Calculated properties

With HLE17, we obtain for a Br-on-Se substitution (site 2 of 4) in GaIn₂SSe₂ (space group P3m1) (site fraction 1/16) a largest on-site spin moment of 0.079 Bohr magnetons.
With HSE, we obtain for SmMoO₄ (samarium molybdenum oxide) (space group I4₁/amd) a largest on-site spin moment of 5.071 Bohr magnetons.
With HSE03, we obtain for Cl₅Cs₂FIr(100) (space group I4mm) (10.7 Å slab) a largest on-site spin moment of 0.587 Bohr magnetons.
With r²SCAN+rVV10, we obtain for Tl2ReBr6 (space group C2/m) (remark: not the ground state) a largest on-site spin moment of 2.135 Bohr magnetons.
Calculations on Na₂Li₂NpO₅ (sodium lithium neptunium oxide) (space group Cm) with LDA+U yield a largest on-site spin moment of 0.968 Bohr magnetons.
Calculations on CoPdAu₂Ni₃ intermetallic (space group Imm2) with HISS yield a largest on-site spin moment of 2.420 Bohr magnetons.
With HSE, we obtain for Cu₄MnSe₄ (copper manganese selenide) (space group I-42m) a largest on-site spin moment of 4.127 Bohr magnetons.
With r²SCAN, we obtain for the (11-20) surface plane of LiMnIrO₆ (lithium manganese iridium oxide) (space group P312) (7.5 Å slab) (remark: doubtful) a largest on-site spin moment of 2.541 Bohr magnetons.
With r²SCAN+rVV10, we obtain for K16Au4TeCl11 (space group I4/mmm) a largest on-site spin moment of 0.682 Bohr magnetons.
With HSE, we obtain for a Fe-on-Pt substitution (site 3 of 5) in Rh₃Pt₁₂Cu intermetallic (space group P4/mmm) (Fe doping level: 8.33%) a largest on-site spin moment of 3.759 Bohr magnetons.
Calculations on the (010) surface plane of NiWO₄ (nickel tungstate) (space group P2₁/c) (9.3 Å slab) with vdW-DF-cx yield a largest on-site spin moment of 1.554 Bohr magnetons.
Calculations on the (100) surface plane of CuNiO₂ (copper nickel oxide) (space group C2/m) (9.7 Å slab) with r²SCAN (remark: doubtful) yield a largest on-site spin moment of 1.559 Bohr magnetons, a N(E) within ~0.2 eV of EF of 0.262 states/eV per atom and a spin polarization ratio near the Fermi energy of -28.48 %.
Calculations on pseudo-hollandite Cr₅S₈Tl with SCAN+rVV10 (remark: not the ground state) yield a largest on-site spin moment of 2.996 Bohr magnetons.
Calculations on Li₄NpO₅ (lithium neptunium oxide) (space group I4/m) with r²SCAN yield a largest on-site spin moment of 1.244 Bohr magnetons.
With HISS, we obtain for a film with its surfaces parallel to the (001) planes of Y₂O₃ (yttria) (thickness ≈ 13 Å, Gd substituted for the outermost Y) a largest on-site spin moment of 6.868 Bohr magnetons.
With AM05, we obtain for Hf3RhCo2 (space group P4/mmm) (remark: doubtful) a largest on-site spin moment of 0.373 Bohr magnetons.
Calculations on Cs2LiFeCl6 (space group Fm-3m) with HSE (remark: not the ground state) yield a largest on-site spin moment of 4.196 Bohr magnetons.
With HSE06+D3(BJ), we obtain for S₈SnTaTiV (space group P2/m) a largest on-site spin moment of 1.825 Bohr magnetons.
With SCAN+rVV10, we obtain for the (11-20) surface plane of RbCrSe₂ (rubidium chromium selenide) (space group R3m) (7.6 Å slab) a largest on-site spin moment of 3.208 Bohr magnetons.
With PBEsol+U, we obtain for the (0001) surface of CmCl3 (space group P63/m) (10.3 Å film) a largest on-site spin moment of 6.807 Bohr magnetons.
With HSE, we obtain for FeIO₆Sr (space group P312) (remark: not the ground state) a largest on-site spin moment of 4.173 Bohr magnetons.
With r²SCAN, we obtain for rhombohedral bismuth ferrite a largest on-site spin moment of 3.942 Bohr magnetons. As measured, BiFeO3 (R3c) has an ordered moment of 3.75 μB (R3c, for Fe).
With PBEsol+SOC, we obtain for trirutile nickel tantalate a largest on-site spin moment of 1.542 Bohr magnetons and a largest absolute orbital contribution to an atom's magnetic moment of 0.150 Bohr magnetons. In the lab, NiTa2O6 (P42/mnm) shows an ordered moment of 1.6 μB (for Ni, 1.5 K, neutron powder diffraction).
With PBEsol+D3, we obtain for a neutral Al-site vacancy (site 1 of 4) in Al₄AsGa₃P₆ (space group Cm) (28 atoms/cell) a largest on-site spin moment of 0.326 Bohr magnetons.